First-principles data

When VTaCB [P-6m2] (same cell size and shape as VTaCN) is calculated with PBEsol, the in-plane ρλ product is 16.53 10⁻¹⁶ Ω m² and the (ρλ)_c is 10.59 10⁻¹⁶ Ω m².
When V3CrSe8 [P-3m1] is calculated with r2SCAN (remark: doubtful: it includes the strain energy of another functional's geometry), the enthalpy of mixing ΔH_mix from the P-3m1 end members VSe2 and CrSe2 is 4.761 meV/atom.
When Zr3Ti3Zn2Si [P-62m] is calculated with HSE06, the near-Fermi-level density of states (DOS, window half-width ≈ 0.2 eV) is 0.820 states/eV per atom.
When Au3Ag [Pmm2] (3 GPa) is calculated with EAM (force field), the mean atomic volume is 17 Å³ per atom.
We ran PBEsol on InGa4As5 [I-4m2] (remark: without LO-TO splitting) and found that its highest optical phonon frequency at Γ is 268 1/cm.
Experiment gives CaTe (Fm-3m) at ambient pressure a volume of 31.93 Å³/atom (diffraction). When calcium telluride [P6_3/mmc] (1.5 GPa) is calculated with PBEsol, the mean atomic volume is 30 Å³ per atom.
When RhCo4 [I4/m] is calculated with r2SCAN, the mean atomic volume is 12 Å³ per atom.
When Sn3Ge3Se2Te4 [Cm] (1.5 GPa) is calculated with r2SCAN+rVV10, the wavenumber of the lowest-lying optical phonon at the Brillouin zone centre (negative if imaginary) is 44.27 1/cm.
We ran HSE06 on InGa2Al2As5 [I-4m2] and found that its mean atomic volume is 24 Å³ per atom.
When ZrNbCu2Si4 [P4mm] is calculated with HSE06, the calculated energy gap is 0.0 eV.
When Be2PN3 [Cmc2_1] (-0.75% uniaxial deformation along [001]) is calculated with HSE06, the calculated minimum direct energy gap is 6.480 eV.
We ran r2SCAN on TaCo2B2 [I4/mmm] (-2.25% isotropic strain within the (110) plane) (remark: without LO-TO splitting) and found that its highest optical phonon frequency at Γ is 739 1/cm.
We ran HSE06 on AgTi4 [I4/mmm] (+3% shear deformation between [100] and [001]) (remark: without LO-TO splitting) and found that its highest optical phonon frequency at Γ is 273 1/cm.
We ran PET-MAD-S 1.6 (machine-learned potential) on KBrCl2 [R-3m] and found that its C44 is 6.93 GPa, its ν (Hill average) is 0.386, its vL (polycrystal) is 2.669 km s⁻¹, its shear sound speed (polycrystalline) is 1.149 km s⁻¹ and its θD from the mean sound velocity is 125.9 K.
We ran AM05 on Cu2HgTiS4 [I-42m] and found that its wavenumber of the lowest-lying optical phonon at the Brillouin zone centre (negative if imaginary) is 41.17 1/cm.
We ran r2SCAN on Zr3CN2 [Immm] and found that its mean atomic volume is 12 Å³ per atom.